First-principles data

With transition-state theory on RPBE//r2SCAN+rVV10, we obtain for the etch step *RuF3 + *F → RuF4(g) (the Ru is an adatom, and takes F from the terrace) on Ru(0001) at a terrace loading of 1.0 F/nm² (simulation cell with a 1.01 nm² cross-section parallel to the surface) (remark: not checked against measurements; a higher saddle may lie on the way; a structure isn't fully relaxed; the products lie above the transition state) a log10 of the rate constant of crossing the barrier in s⁻¹ (25 °C) of 2.1, a log10 of the rate constant of crossing the barrier in s⁻¹ (250 °C) of 6.6 and a log10 of the rate constant of crossing the barrier in s⁻¹ (600 °C) of 9.0.

With r2SCAN on r2SCAN+rVV10 geometries, we obtain for a Sn atom (bonded to 4 Cl, and to N of the surface) of intact adsorbed SnCl4 on β-Si3N4(0001) (6.0 NH2/nm², 6.0 NH/nm²) (surface concentration Γ = 0.67 nm⁻²) (remark: less sure, as electrons probably drifted into a level that the hole pulls down) a Bader charge of Sn (with the core hole, counting its charge) of 2.25 e and an adsorbate's gain of Bader electrons with the core hole (which overstates the charge transfer) of 0.28.

With r²SCAN, we obtain for W on Al's site paired with one Al vacancy in Al5W (P6322) (remark: not checked against measurements) a binding energy (positive if they attract) (Al vacancy and W on Al's site) of 0.24 eV.

With r²SCAN, we obtain for the Σ9 (221)[1-10] symmetric tilt grain boundary in rock-salt ZrN (remark: not checked against measurements) a grain boundary energy of 2.142 J/m² and an excess volume per area of 0.57 Å.

Calculations on the gas-phase reaction Ru(chd)(CO)2 + Si(OH)3(Si(OH)3) → Ru(Si(OH)3)2(chd)(CO)2 (second reactant: a molecular model of an oxygen vacancy, which is an Si-Si bond; surface modeled: silica; chd: 1,3-cyclohexadiene) with PBE0-D3(BJ)//ωB97X-D3(BJ) (remark: not checked against measurements) yield a reaction enthalpy at 298 K of -179.4 kJ/mol.

Calculations on L12 scandium trialuminide with RPBE yield a lattice constant a of 4.138 Å. In experiments on it, a = 4.103 Å (L12 ordered cubic, 300 K).

Calculations on the point defect Sb_P in zinc-blende boron phosphide with r²SCAN yield a Bader charge of the Sb atom (defect charge 0) of 0.55 e.

With r2SCAN+rVV10//rev-vdW-DF2, we obtain for N2H4 on Mo(110) at an initial Cp coverage of 2.3 nm⁻² (1.75 nm² of surface per periodic cell) (remark: the same calculation in rev-vdW-DF2 missed its lab check on clean surfaces) an adsorption energy (negative if bound) of -1.36 eV.

Calculations on an O atom (bonded to 1 In, 1 Ga and 1 Zn; 3.92 Å from the defect) at interstitial H (charge -1; as H on metal; nearest metals Zn at 1.8 Å, In at 1.9 Å, In at 2.8 Å, Ga at 2.8 Å and In at 3.1 Å) in reduced-density amorphous InGaZnO4 (ρ = 5.24 g cm⁻³) with LAK on r2SCAN geometries (remark: such values missed their lab check; a learned potential made the glass; usually not the lowest form at this charge; the sign means little, as η is near 1) yield a quadrupole coupling C_Q of ¹⁷O of 4.16 MHz.

Calculations on the dissociative attachment process e + SiF2 → F + SiF⁻ in the gas phase with PBE0-D3(BJ)//ωB97X-D3(BJ) (remark: not checked against measurements) yield a thermochemical threshold energy at 0 K of 5.44 eV.

Calculations on the gas-phase dissociation MoCp(CO)(NO)⁻ → Mo(CO)(NO)⁻ + Cp with ωB97M-V//ωB97X-D3(BJ) (remark: not checked against measurements; spin-contaminated) yield a dissociation energy at 0 K of 4.93 eV.

Calculations on a Zn atom (bonded to 4 O at 1.90 to 2.10 Å) in amorphous indium gallium zinc oxide with an atomic ratio of In:Ga:Zn = 1:3:6 (undefected host, quenched structure no. 2) with LAK on r2SCAN geometries (remark: such values missed their lab check; a learned potential made the glass) yield a quadrupole coupling C_Q of ⁶⁷Zn of 25.5 MHz.

Calculations on an unsupported 5-cation-layer (111) slab cleaved from ferroelectric o-Hf0.5Zr0.5O2 (Pca21) (polar c axis, alternating Hf and Zr planes, under +3% biaxial strain, clean surfaces) with r2SCAN+rVV10 (remark: not checked against measurements) yield an effective coordination number in cation layer 1 (counted from the polarization's positive face) of 5.4, an effective coordination number in cation layer 2 (counted from the polarization's positive face) of 6.4, an effective coordination number in cation layer 3 (counted from the polarization's positive face) of 6.4, an effective coordination number in cation layer 4 (counted from the polarization's positive face) of 6.5 and an effective coordination number in cation layer 5 (counted from the polarization's positive face) of 5.4.

Calculations on the dissociation of gaseous In(O2CH)2 into In(O2CH) and O2CH with ωB97M-V//ωB97X-D3(BJ) (remark: not checked against measurements) yield a bond dissociation energy at 0 K of 2.23 eV.

With ωB97M-V//r2SCAN+rVV10 with a CCSD(T) cluster correction, we obtain for the reaction OH* + AcOH → OAc* + H2O (AcOH = acetic acid) on a-SiO2 with a surface OH coverage of 4.1 per nm² (cell footprint 1.45 nm²) (remark: not checked against measurements; one patch of a glass that a learned potential made; the slab has a lower form) a reaction energy (from the separated reactants to the adsorbed products) of -0.50 eV, a reaction energy (from the separated reactants to the separated products) of -0.03 eV and a desorption energy of the gaseous product of 0.47 eV.

Calculations on gaseous Fe(guan)3 (guan: N,N'-diisopropyl-2-dimethylamidoguanidinato) with PBE0-D3(BJ) (remark: a ground state's spin is unsure) yield a Fe-N distance (centre to ligand) of 2.121 Å, an intrinsic atomic orbital charge on the central Fe of 1.71 e and a Bader charge on the central Fe of 1.79 e.

Calculations on a Si atom (bonded to H and 3 C) of intact adsorbed SiHMe3 on Al2O3(0001) (α phase, clean surface) (surface concentration Γ = 0.73 nm⁻²) with HSE06 ΔSCF on r2SCAN+rVV10 geometries (remark: its lab check passed, but had no case like this; at best metastable, as a reacted form is lower) yield a core-level Si 2p3/2 binding energy (from the vacuum level of the adsorbate-free surface, calibrated to one measured line) of 106.38 eV.

Calculations on the point defect Co_i in niobium carbide (Fm-3m, #225) with optB86b-vdW on r2SCAN geometries (remark: not checked against measurements) yield a solution energy (against bulk Co) of 3.72 eV.

Calculations on the point defect Ru_Ta in bcc tantalum with PBEsol (remark: this method missed its lab check) yield an isotropic principal value of the elastic dipole (positive if it expands the crystal) of -6.7 eV.

With RPBE//r2SCAN+rVV10, we obtain for the removal of one surface atom as CuF(g) on initially bare Cu(111), after adsorbing 27.3 F per nm² (0.66 nm² cell) (remark: not checked against measurements; a rebuilt layer, which a real surface needn't reach; an upper bound) a removal energy (at the easiest site found, with any ligands taken from the surface) of 2.31 eV.

With PBE0-D3(BJ)//ωB97X-D3(BJ), we obtain for the gas-phase reaction e + GaH(OH) → OH⁺ + GaH + 2e (remark: not checked against measurements) a thermochemical threshold energy at 0 K of 15.87 eV.

Calculations on a vacancy of Ga next to a vacancy of O in beta-Ga2O3 (C2/m) (charge -1, on the Ga site with 4 O at 1.84 to 1.87 Å, the Ga site with 4 O at 1.84 to 1.87 Å, the O site with 3 Ga at 1.84 to 1.94 Å and the Ga site with 4 O at 1.84 to 1.87 Å, atom: O with 3 Ga at 1.89 to 1.94 Å, 2.0 Å from the defect) with r²SCAN yield a Bader charge of O (ground state) of -1.26 e and a change in the Bader charge of O (from the perfect crystal) of 0.05 e.

With HSE06, we obtain for the point defect Sc_Si in 4H-silicon carbide (k configuration on the Si sublattice, M(q = 0) = 1 μ_B, M(q = -1) = 0 μ_B) (remark: from an extrapolated curve; such barriers missed their lab check, and real ones can be far lower) a classical capture barrier from the configuration-coordinate curves (hole capture at charge -1) of 0.02 eV.

With a mean-field microkinetic model on r2SCAN+rVV10//rev-vdW-DF2 (worse than guessing on published processes), we obtain for thermal ALD of MoSi2 on Si-terminated hexagonal MoSi2(10-11) from MoO2Cl2, then SiH3Cl (doses: 10 Pa for 2 s then 100 Pa for 10 s, with 5 s purges) (remark: this model missed its lab check; some by-products' volatility is assumed; saturation is unsure, as dense layers rebuild the surface; no growth of MoSi2, with solid SiO2 favoured; that may be false, as this functional puts deposition too far uphill; not yet steady) a net Mo growth per cycle (200 °C) of 0.00 atoms/nm² and a net Si growth per cycle (200 °C) of 0.00 atoms/nm².